Ba3Al2Si2 in Immm by MACE-MPA-0 (machine-learned potential) → mean atomic volume 31.3 A^3/atom; vs measured: volume 29.86 Å³/atom (diffraction)
Cd2HgS2Se2Zn in Aem2, No. 39 by Stillinger-Weber (force field) → mean atomic volume 25.0 A^3/atom